CuIn4AuSn4 (C2) (+0.75% biaxial strain in the (001) plane) was studied in PBEsol (remark: doubtful), where its strain energy equals 0.631 meV atom⁻¹.

Within PBE+D3(BJ), rhombohedral tungsten disulphide (ε_[11-20] = +1.6%, uniaxial) is found to have a V/N of 17.5 Å³ per atom. Experiment gives unstrained WS2 (R3m) a volume of 17.74 Å³/atom (diffraction).

BAl5N5P (P3m1) (+0.8% uniaxial strain along [0001]) was studied in HSE06@PBE, where its calculated minimum direct band gap equals 2.355 eV.

Al2Ni3Ti3 (#6) (ε_[001] = +1%, uniaxial) was studied in r2SCAN, where its calculated E_gap equals 0.00 eV.

OsVSr4O8 (#65) was studied in PBE+U, where its largest atomic spin magnetic moment equals 1.200 Bohr magnetons.

GeTiO4 (#65) was studied in LAK, where its V/N equals 10.2 Å³ per atom.

Cr2WTaP4 (#38) was studied in r2SCAN, where its DOS within ~0.2 eV of E_F equals 0.383 states/eV per atom.

Within PET-OMAD-S (machine-learned potential), Sn8AuPd (#21) (remark: without LO-TO splitting) is found to have a highest optical phonon frequency at Γ of 157 1/cm.

Within PBEsol, TiNb4Ta3C4 (#156) is found to have a DOS within ~0.4 eV of E_F of 0.493 states/eV per atom.

Within SevenNet-0+D3(BJ) (machine-learned potential), AlGa4PAs4 (#160) is found to have a ΔE_f of -0.35 eV atom⁻¹.

Within r2SCAN, CaCoF4 (C2/c) is found to have a magnetic moment per atom of 0.00 μB/atom.

Within PBE, CoFePd3Ni3 (P-4m2) is found to have a magnetic moment per atom of 1.00 μB/atom.

ZnCuS2 (#12) was studied in PW91, where its calculated E_gap equals 0.00 eV.

cubic SrTiO3 (Pm-3m) (on the lattice of BaTiO3) was studied in PBE, where its bulk elastic modulus equals 126 GPa. When unstrained SrTiO3 (Pm-3m) is measured, the bulk modulus is 179 GPa.

AlNaSi (#129) (-0.5% equibiaxial strain in (110)) was studied in PBE, where its strain along the (110) plane normal equals 0.372 %.

TiAl2BaO6 (#123) was studied in PBEsol, where its ΔE_f equals -2.67 eV atom⁻¹.

SnSi4C5 (P3m1) (+1.5% biaxial strain in the (0001) plane) was studied in LDA, where its calculated E_gap equals 0.99 eV.

Within SevenNet-l3i5 (machine-learned potential), La2Hf2O7 (lanthanum hafnium oxide) (#36) is found to have a bulk elastic modulus of 113 GPa.

Within r2SCAN, ZnHgS2 (#156) is found to have a CBM effective mass of 0.11 m_e.

GaIn5As6 (#6) (-0.75% equibiaxial strain in (010)) was studied in PET-OMAD-S (machine-learned potential), where its V/N equals 27.1 Å³ per atom.

Within PBEsol, Co6PtFe (#123) (shear strain of +1.8% between the [001] and [100] directions) is found to have a calculated E_gap of 0.00 eV.

Within PBE0@PBE, polar orthorhombic zirconium dioxide (-1% equibiaxial strain in (001)) is found to have a calculated minimum direct band gap of 6.718 eV. As measured, unstrained ZrO2 (monoclinic, P21/c) has a smallest direct gap of 5.3 eV (electron energy loss spectroscopy).

trigonal GST-147 was studied in rVV10, where its ΔE_f equals -0.12 eV atom⁻¹. In the lab, GeSb4Te7 (P-3m1) shows a formation enthalpy of -135.32 kJ/mol (layered tetradymite-like, 298 K, silver-saturated, extrapolated from 455-505 K, EMF of galvanic cells).

Within PBE, In2NAs (#31) (+2.4% equibiaxial strain in (001)) is found to have a maximum distance from In to its first-shell neighbors of 2.315 Å and a strain along the (001) plane normal of -1.930 %.

Within MS2, GaAl2 (I4/mmm) (at 7.5 GPa) is found to have a DOS within ~0.2 eV of E_F of 0.360 states/eV per atom.

Within r2SCAN, defect chalcopyrite cadmium gallium selenide (-1% equibiaxial strain in (001)) is found to have a V/N of 25.9 Å³ per atom. As measured, unstrained CdGa2Se4 (I-4) has a volume of 25.28 Å³/atom (diffraction).

O3-potassium chromium disulfide (-2.4% equibiaxial strain in (0001)) was studied in PBEsol, where its V/N equals 19.0 Å³ per atom. In the lab, unstrained KCrS2 (R-3m) shows a volume of 19.99 Å³/atom (diffraction).

Pt3Ti5Si8 (#6) was studied in PET-OMAD-S (machine-learned potential), where its bulk elastic modulus equals 142 GPa.

Within LDA, CuAu-I ordered InGaAs2 (-1% equibiaxial strain in (001)) is found to have a strain energy of 1.538 meV atom⁻¹ and a mean in-plane normal stress in the tension-positive convention of -0.987 GPa.

Within PBE, TiNbSr2O6 (#123) (ε_[001] = -1.6%, uniaxial) is found to have a unit-cell edge length a of 4.019 Å, a lattice parameter c of 7.887 Å, a density ρ of 5.371 g/cm^3, an average nearest-neighbour interatomic distance of 2.136 Å, a shortest O–neighbor distance in the first coordination shell of 1.959 Å and a maximum distance from O to its first-shell neighbors of 2.009 Å.

Within revPBE, Al3In2Sc3N8 (#8) (Cm chemical order, 67% hetero-pairs) is found to have a calculated minimum direct band gap of 2.058 eV.

Within r2SCAN, cubic perovskite caesium calcium bromide is found to have a calculated minimum direct band gap of 5.445 eV.